Calculated properties

SiC (P-6m2), -1% [1-100] uniaxial strain | rev-vdW-DF2 (remark: without LO-TO splitting) | highest zone-center phonon: 1012 cm-1 [experimental value: unstrained SiC (3-layer polytype, F-43m): highest zone-centre phonon = 795 cm⁻¹ (Raman)]
AlB$_7$As$_8$ (Pmm2) | r²SCAN+D3(BJ) | hole mass (harmonic mean over directions): 0.378 m_e